DFT results

Task: estimate the PBE result for Hf₈C₅ (hafnium carbide) (space group R3̄m).
Answer: mean density of states in a window of roughly ±0.4 eV centred on EF 0.385 states/eV per atom

Q: What does PBE give for a neutral single vacancy (V_Ag) in 3C-elemental silver (27 atoms per supercell) (remark: doubtful: the k-mesh, or the interpolation on it, may be too coarse)?
A: The mean density of states in a window of roughly ±0.4 eV centred on EF is 0.334 states/eV per atom.

Task: estimate the PBEsol result for an aluminum-for-nickel substitution (Al_Ni) in marcasite-type nickel diarsenide (doped with 25% aluminum).
Answer: mean density of states in a window of roughly ±0.4 eV centred on EF 0.356 states/eV per atom

Q: What does PBEsol+D3(BJ) give for a neutral C interstitial in C15 CaAl2 (space group Fd-3m) (24-atom cell)?
A: The mean density of states in a window of roughly ±0.4 eV centred on EF is 0.433 states/eV per atom.

Task: estimate the revPBE result for a phosphorus-for-nitrogen substitution (P_N) (site 2 of 3) in HfTiNbN₃ (hafnium titanium niobium nitride) (space group C2) (1 of 15 replaced).
Answer: mean density of states in a window of roughly ±0.4 eV centred on EF 0.384 states/eV per atom

Q: What does PBE give for TaVTe8 (space group P422)?
A: The mean density of states in a window of roughly ±0.4 eV centred on EF is 0.357 states/eV per atom, the near-EF spin polarization is 5.01 % and the largest local spin magnetic moment μ_spin is 0.620 μB.

Task: estimate the SCAN result for Ti₂HfCN₂ (space group P3m1).
Answer: mean density of states in a window of roughly ±0.4 eV centred on EF 0.335 states/eV per atom

Task: estimate the revPBE result for neutral tin on the silicon site (Sn_Si) in GeSiCSn (space group P4̄m2) (32 atoms per supercell) (remark: doubtful).
Answer: mean density of states in a window of roughly ±0.4 eV centred on EF 0.195 states/eV per atom

Q: What does PBE give for a bismuth-for-germanium substitution (Bi_Ge) (next to 4 Ge) in Ge₂Si₂C (space group Cm) (1 of 12 replaced)?
A: The mean density of states in a window of roughly ±0.4 eV centred on EF is 0.228 states/eV per atom.

Task: estimate the PBE result for a neutral platinum vacancy (V_Pt) (next to 12 Mn) in ReMn₅Pt₂ intermetallic (space group P4/mmm) (32 atoms per supercell).
Answer: mean density of states in a window of roughly ±0.4 eV centred on EF 0.917 states/eV per atom, near-EF spin polarization -16.65 %, net spin magnetic moment per cell 15.67 μB and largest local spin magnetic moment μ_spin 3.181 μB

Q: What does LAK give for a neutral carbon vacancy (V_C) (next to 4 Hf and 2 Zr) in Hf₅ZrC₆ (hafnium zirconium carbide) (space group C2/m) (24 atoms per supercell)?
A: The mean density of states in a window of roughly ±0.4 eV centred on EF is 0.175 states/eV per atom.

Task: estimate the LDA result for a neutral Si vacancy in Pt10HgPbSi2 (space group Pmmm) (28-atom cell).
Answer: mean density of states in a window of roughly ±0.4 eV centred on EF 0.631 states/eV per atom

Q: What does r2SCAN give for B2 nickel monoaluminide (space group Pm3̄m)?
A: The mean density of states in a window of roughly ±0.4 eV centred on EF is 0.420 states/eV per atom.

Task: estimate the GFN1-xTB (tight binding) result for a gallium-for-germanium substitution (Ga_Ge) (site 3 of 6) in Ge₆SiC (space group P3m1) (1 of 24 replaced).
Answer: mean density of states in a window of roughly ±0.4 eV centred on EF 0.202 states/eV per atom

Q: What does PBEsol give for a lead-for-indium substitution (Pb_In) (site 3 of 3) in In₇Bi intermetallic (space group P6̄m2) (doped with 14.3% lead) (remark: doubtful: the k-mesh, or the interpolation on it, may be too coarse)?
A: The mean density of states in a window of roughly ±0.4 eV centred on EF is 0.501 states/eV per atom.

Q: What does AM05 give for In substituting for Si in Si4Ge3C (space group P-43m) (1 in 16)?
A: The mean density of states in a window of roughly ±0.4 eV centred on EF is 0.180 states/eV per atom.

Task: estimate the SCAN result for NbWTi₂O₈ (niobium tungsten titanium oxide) (space group Cmmm).
Answer: mean density of states in a window of roughly ±0.4 eV centred on EF 0.474 states/eV per atom

Q: What does PBEsol give for a gallium-for-silicon substitution (Ga_Si) (site 5 of 7) in Sn₂Ge₃Si₇ (space group P3m1) (1 of 21 replaced)?
A: The mean density of states in a window of roughly ±0.4 eV centred on EF is 0.095 states/eV per atom.

Q: What does optB88-vdW give for hcp cobalt (space group P6₃/mmc)?
A: The mean density of states in a window of roughly ±0.4 eV centred on EF is 1.025 states/eV per atom, the near-EF spin polarization is -38.31 % and the largest local spin magnetic moment μ_spin is 1.545 μB.
When it is measured, the ordered moment is 1.71 μB (powder, for Co).

Task: estimate the PBEsol result for Zr3Ti2Si3 (space group P63/mcm).
Answer: mean density of states in a window of roughly ±0.4 eV centred on EF 0.585 states/eV per atom

Task: estimate the rev-vdW-DF2 result for barium on a lattice site (Ba_Rb) in body-centered cubic rubidium (1 of 32 replaced).
Answer: mean density of states in a window of roughly ±0.4 eV centred on EF 0.959 states/eV per atom

Task: estimate the vdW-DF-cx result for Ru₃RhAl₄ intermetallic (space group Im3̄m).
Answer: mean density of states in a window of roughly ±0.4 eV centred on EF 0.654 states/eV per atom

Q: What does PBEsol give for D024 HfPd₃ (space group P6₃/mmc)?
A: The mean density of states in a window of roughly ±0.4 eV centred on EF is 0.152 states/eV per atom.

Task: estimate the LDA result for neutral niobium on the hafnium site (Nb_Hf) in HfNbCN (space group R3m) (28 atoms per supercell).
Answer: mean density of states in a window of roughly ±0.4 eV centred on EF 0.323 states/eV per atom